Simulation summary

As measured, V3Pt (Pm-3n) has a volume of 13.95 Å³/atom (diffraction).
Q: What does rev-vdW-DF2 give for Cr3Si-type V3Pt?
A: The cell volume per atom is 14 Å^3/atom.

Task: estimate the r2SCAN meta-GGA result for Mn2Co2Ni2Au2N [Fmmm].
Answer: electronic density of states near the Fermi level (within about 0.4 eV) 0.556 states/eV per atom, near-EF spin polarization -27.88 % and largest local magnetic moment (spin contribution) 3.469 μ_B

Task: estimate the r2SCAN+rVV10 result for the neutral Te_W defect in WMoSe3Te [P-6m2] (48-atom supercell) (remark: doubtful: the moment doesn't fit the electron count, so bands are partly filled on this k-mesh).
Answer: total magnetization of the cell 1.151 μ_B and largest local magnetic moment (spin contribution) 0.483 μ_B

Q: What does r2SCAN meta-GGA give for a (010)-oriented surface of SrCuBiS3 [P2_1/m] (3.9 Å thick layer)?
A: The mean NN distance is 2.424 Å, the film thickness measured between the outermost atomic centers is 2.270 Å and the shortest interatomic contact is 2.239 Å.

Task: estimate the r2SCAN meta-GGA result for a (101)-oriented surface of Zr2TiZn3 [P4/mmm] (12.2 Å thick layer).
Answer: mean NN distance 2.770 Å, film thickness measured between the outermost atomic centers 11.64 Å and shortest interatomic contact 2.675 Å

Task: estimate the r2SCAN+rVV10 result for CoPt2Ni4 [R3m].
Answer: electronic density of states near the Fermi level (within about 0.2 eV) 0.859 states/eV per atom, near-EF spin polarization -64.54 % and largest local magnetic moment (spin contribution) 2.064 μ_B

Q: What does DFT-LDA give for YAlNb2O8 [C2] (remark: doubtful: it includes the strain energy of another functional's geometry)?
A: The E_f is -3.3 eV atom⁻¹.

Q: What does r2SCAN meta-GGA give for the P_S defect in CsCuS [Cmcm] (substitution level 1/12)?
A: The total magnetization of the cell is 1 μ_B and the largest local magnetic moment (spin contribution) is 0.282 μ_B.

Q: What does DFT-LDA give for the neutral Ca_As defect in Ca3AsP2 [P-62m] (relative to the pure elements, supercell of 36 atoms) (remark: doubtful: it includes the strain energy of another functional's geometry)?
A: The defect formation enthalpy ΔHf is 3.4 eV.

Task: estimate the EAM (force field) result for a (100)-oriented surface of TaCo4Al3 [I4/mmm] (6.1 Å thick layer).
Answer: surface energy γ 1.5 J/m²

Q: What does HSE06 hybrid DFT give for CoNiAgAl3 [I4/mmm]?
A: The computed bandgap energy is 0.0 eV.

Q: What does PET-OMat-S (machine-learned potential) give for a (010)-oriented surface of V4Pd [Fmmm] (6.4 Å thick layer)?
A: The surface energy γ is 2.3 J/m².

Task: estimate the HSE06 hybrid DFT result for the (110) surface of Ti4NbRu5 [P4/mmm] (6.5 Å film).
Answer: computed bandgap energy 0.0 eV

Task: estimate the DFT (PBEsol) result for Al2Ga2N3P [Pm].
Answer: mixing energy relative to Al4N3P and Ga4N3P in the Pm structure 3.013 meV/atom

Task: estimate the HSE06 hybrid DFT result for a (100)-oriented surface of CdSnO3 [Pnma] (8.4 Å thick layer).
Answer: surface energy γ 1.2 J/m²

Task: estimate the r2SCAN meta-GGA result for the Gd_Ba defect in BaCu3O4 [Cmmm] (substitution level 1/4).
Answer: electronic density of states near the Fermi level (within about 0.4 eV) 0.167 states/eV per atom, near-EF spin polarization -14.39 % and largest local magnetic moment (spin contribution) 6.973 μ_B

Task: estimate the r2SCAN+D3(BJ)-ATM result for the neutral v_H defect in KPO2H2 [C2/c] (24-atom supercell).
Answer: total magnetization of the cell 1 μ_B

Task: estimate the r2SCAN meta-GGA result for HfTiN2 [P6_3/mmc].
Answer: lattice constant a 3.094 Å, lattice parameter c 10.31 Å, density 9.881 g/cm^3, mean NN distance 2.197 Å and shortest interatomic contact 2.191 Å

Q: What does r2SCAN meta-GGA give for CoNi5Cu4 [P4/mmm]?
A: The electronic density of states near the Fermi level (within about 0.2 eV) is 0.918 states/eV per atom, the near-EF spin polarization is -58.75 % and the largest local magnetic moment (spin contribution) is 2.026 μ_B.

Task: estimate the PBEsol+U result for the Si_As defect in BaZrAs2O8 [P-3] (substitution level 1/6).
Answer: total magnetization of the cell 1 μ_B and largest local magnetic moment (spin contribution) 0.444 μ_B

Task: estimate the r2SCAN+rVV10 result for the (101) surface of Pt4Ag [I4/m] (9.9 Å film).
Answer: computed bandgap energy 0.0 eV

Q: What does HSE06 hybrid DFT give for the (11-20) surface of Ti4AuC2As [P-6m2] (4.6 Å film)?
A: The computed bandgap energy is 0.0 eV.

Q: What does DFT (PBEsol) give for a neutral O vacancy (site 8 of 8) in Cd4Sn5GeO16 [P-1] (26-atom cell, from the pure elements)?
A: The defect formation enthalpy ΔHf is 2.7 eV.

Q: What does r2SCAN+D3(BJ) give for BaRh2F12 [P-1]?
A: The largest local magnetic moment (spin contribution) is 1.056 μ_B.

Task: estimate the DFT (PBEsol) result for a (101)-oriented surface of Sr2CaAu2 [P4/mbm] (11.8 Å thick layer).
Answer: mean NN distance 3.026 Å, film thickness measured between the outermost atomic centers 10.87 Å and shortest interatomic contact 2.847 Å

Task: estimate the PET-MAD-S 1.6 (machine-learned potential) result for Nb2V2N5 [Cm].
Answer: bulk modulus B0 224 GPa

Q: What does r2SCAN meta-GGA give for a (10-11)-oriented surface of Nb3N2 [R-3c] (4.3 Å thick layer)?
A: The vacuum work function is 3.2 eV.

Task: estimate the HSE06 hybrid DFT result for the neutral v_Rh defect in a sheet of RhGaSe3 (relative to the pure elements, supercell of 20 atoms) (remark: doubtful: it includes the strain energy of another functional's geometry).
Answer: defect formation enthalpy ΔHf 3.3 eV

Q: What does r2SCAN+D3(BJ) give for Sn4PtS9Se [Cm]?
A: The mean layer spacing is 5.888 Å.

Task: estimate the r2SCAN meta-GGA result for LaYCo4 [Pmmm].
Answer: electronic density of states near the Fermi level (within about 0.4 eV) 0.648 states/eV per atom, near-EF spin polarization -18.63 % and largest local magnetic moment (spin contribution) 1.589 μ_B

Task: estimate the r2SCAN meta-GGA result for LaZnAsN [P6_3mc].
Answer: electronic density of states near the Fermi level (within about 0.4 eV) 0.789 states/eV per atom

Task: estimate the r2SCAN meta-GGA result for the neutral v_Na defect (site 3 of 3) in Na5H4F [R-3m] (30-atom supercell).
Answer: total magnetization of the cell 1 μ_B and largest local magnetic moment (spin contribution) 0.143 μ_B